DFT results

formula & symmetry & system & observed & theory & remark & result \\
\hline
Hf6Zr3O & Cmc21 & (131) surface & - & r2SCAN & - & surface energy 2.14 J m-2 \\
double perovskite Ca₂MnWO₆ & - & - & - & r2SCAN+U & - & shear modulus μ 70 GPa; Young's modulus 180 GPa \\
Na2AgIn2 & R-3m & (10-11) surface & - & r2SCAN & - & work function φ 2.56 eV \\
clausthalite (lead(II) selenide) & - & - & volume = 28.67 Å³/atom (298 K, diffraction) & optB86b-vdW & - & cell volume per atom 29.1 Å3/atom \\
HfTaN2 & Pbcm & interstitial P & - & r2SCAN & - & difference in total cell magnetic moment (with minus without one interstitial P atom) 0.00 μB \\
LuAg$_2$Cd(331) surface & Fm$\bar{3}$m & - & - & r2SCAN & - & surface energy 1.19 J m-2 \\
Ca$_2$Bi$_2$O$_5$ & P$\bar{1}$ & substitutional nitrogen impurity at the oxygen site & - & r2SCAN, against HSE06's band edges & - & donor energy level below the bottom of the conduction band 2.17 eV; depth of the deepest N level 1.64 eV; E$_A$ − E$_V$ 1.64 eV \\
indium tellurate & P321 & - & - & r2SCAN, at 300 K with vibrations & - & vibrationally corrected r²SCAN volume at room temperature 12.48 Å3/atom \\
Ca47FeSn16O16 & Cm & - & - & r2SCAN & - & volumetric mass density 3.82 g/cc; energy relative to competing phases 31 meV per atom; atomization energy per atom 4.26 eV atom⁻¹; total density of states (TDOS) at E$_F$ 0.01 per eV per atom \\
GeSiSe$_3$ & P2$_1$/c & - & - & optB86b-vdW & - & net magnetization 0.00 Bohr magnetons per atom \\
Ba$_4$ZnO(100) surface & Cmcm & - & - & RPBE & - & E$_{ad}$ of N using RPBE -1.01 eV \\
Li5BrCl4 & R-3m & (10-17) surface & - & r2SCAN & - & surface energy 0.21 J m-2 \\
SrPtSi$_3$ & I4mm & - & - & r2SCAN & - & formation energy from the elements -0.69 eV atom⁻¹ \\
Rh$_5$Si$_3$ & Pbam & - & - & r2SCAN & - & shear modulus μ 82 GPa; Young's modulus 217 GPa \\
Sr$_5$Sn$_2$As$_6$ & Pbam & - & - & HSE06 & - & calculated bandgap 0.66 eV \\
AgIrS$_2$ & R$\bar{3}$m & - & - & r2SCAN & - & volumetric mass density 7.71 g/cc; energy relative to competing phases -3 meV per atom; atomization energy per atom 4.37 eV atom⁻¹ \\
CaH(BH4) & Pmn21 & (010) surface & - & G₀W₀@r2SCAN, with the vacuum from r2SCAN & a learned potential puts a cut that couldn't be used 0.91 J/m² lower & E$_{vac}$ − E$_{CBM}$ (G_0W_0) 1.89 eV; E$_{vac}$ − E$_{VBM}$ (G0W0, lowest-energy surface) 8.13 eV \\
Ca$_4$ZnIn$_3$ & P4/mmm & - & - & r2SCAN & - & volumetric mass density 4.33 g/cc; energy relative to competing phases 21 meV per atom; atomization energy per atom 2.62 eV atom⁻¹; total density of states (TDOS) at E$_F$ 0.42 per eV per atom \\
Ca2Ni3Rh & R-3m & - & - & PBEsol & - & B$_0$ 115 GPa \\
Dy3Lu2Te7 & C2/m & - & - & r2SCAN & - & formation energy from the elements -1.57 eV atom⁻¹ \\
Y3Sc2Sb3 & P63/mcm & - & - & r2SCAN & - & elongation of the Wulff shape 1.17; particle flatness (Wulff model) 1; fraction of the Wulff shape covered by the predominant {hkl} family 58 %; ⟨γ⟩_Wulff 0.92 J m-2; energy of formation of a 5 nm nanocrystal -0.876 eV atom⁻¹; sphericity (Wulff construction) 0.93 \\
Y$_4$Fe$_3$Al$_{16}$ & Pm & - & - & r2SCAN & - & cell volume per atom 17.8 Å3/atom \\
HgCd3Te4 & I-42m & - & - & r2SCAN & - & shear modulus μ 14 GPa; Young's modulus 38 GPa \\
MnCo5Al4 & P4/mmm & - & - & r2SCAN & - & cell volume per atom 11.4 Å3/atom \\
Rh$_5$Pt$_2$ & I4/mmm & - & - & r2SCAN & - & cell volume per atom 14.2 Å3/atom \\
Ca$_7$Sn$_{16}$NbO$_{32}$ & Cm & - & - & HSE06 & - & calculated bandgap 1.18 eV \\
Sc3PS2 & Immm & interstitial H & - & r2SCAN & - & interstitial hydrogen binding energy -0.91 eV; ΔV on adding one H atom 4.7 Å3; difference in total cell magnetic moment (with minus without one interstitial H atom) 0.00 μB \\
Rb2MgO2 & Ibam & (010) surface & - & r2SCAN+rVV10 & about 0.9 eV less on a face of like energy & semi-local DFT electron affinity (EA) -0.72 eV; ionization energy (IE) calculated with a semilocal XC functional 2.52 eV \\
Zr$_3$CSb & Cmcm & - & - & r2SCAN & - & volumetric mass density 7.20 g/cc; atomization energy per atom 6.35 eV atom⁻¹; total density of states (TDOS) at E$_F$ 0.453 per eV per atom \\
SrBe(AsO$_4$)F(010) surface & Cc & - & - & band alignment in G0W0 (on r2SCAN's bands) & a learned potential puts a cut that couldn't be used 0.27 J/m² lower & E$_{vac}$ − E$_{VBM}$ (G0W0, lowest-energy surface) 11.23 eV; EA (G0W0, most stable surface) 3.32 eV \\
InGeTe3 & P-31m & - & - & r2SCAN & - & formation energy from the elements -0.28 eV atom⁻¹ \\
Ti$_2$Ga$_2$Al(121) surface & P4/m & - & - & r2SCAN & - & work function φ 4.41 eV \\